1. Cs2NaSbBr6 in Fm-3m: r²SCAN enthalpy of formation -1.5 eV atom⁻¹
2. K4ZnAs2 in R-3m: PBE enthalpy of formation -0.5 eV atom⁻¹
3. V3HC2O2 in R-3m: PBE enthalpy of formation -1.1 eV atom⁻¹
4. CsTl2F3 in P-3m1: HSE06 enthalpy of formation -2.0 eV atom⁻¹
5. VRe2Mn in Fm-3m: r²SCAN enthalpy of formation -0.1 eV atom⁻¹
6. PN3S2Cl4 in P21/m: r2SCAN+D4 enthalpy of formation -0.2 eV atom⁻¹
7. B1 sodium hydride: PBE enthalpy of formation -0.2 eV atom⁻¹; vs experimental value: formation enthalpy = -56.3 kJ/mol (at 298 K, from a table of selected values)
8. Be6Si3N8 in P-4m2: PBE enthalpy of formation -1.1 eV atom⁻¹
9. KFeO(TeO3) in P3: r2SCAN+rVV10 enthalpy of formation -1.5 eV atom⁻¹
10. TlCa2IrO6 in C2/m: r²SCAN enthalpy of formation -1.8 eV atom⁻¹
11. Rh2O3(II)-type Fe2O3 in Pbcn: HSE06 enthalpy of formation -1.7 eV atom⁻¹; vs experimental value: Fe2O3 (α, R-3c): formation enthalpy = -824.2 kJ/mol, or -1.708 eV/atom (298 K)
12. As in I41/amd: PBE enthalpy of formation 0.2 eV atom⁻¹; vs experimental value: As (yellow): formation enthalpy = 3.53 kcal/mol, or 0.153 eV/atom (298 K, relative to gray As)
13. Mn2TeO6 in R3: r2SCAN+U enthalpy of formation -1.6 eV atom⁻¹
14. TlSiI3 in R3c: r²SCAN enthalpy of formation -0.3 eV atom⁻¹
15. Rb3K5Be8O12 in R3: r2SCAN+rVV10 enthalpy of formation -2.3 eV atom⁻¹
16. BaZn2Sb2 in Pnma: PBE enthalpy of formation -0.5 eV atom⁻¹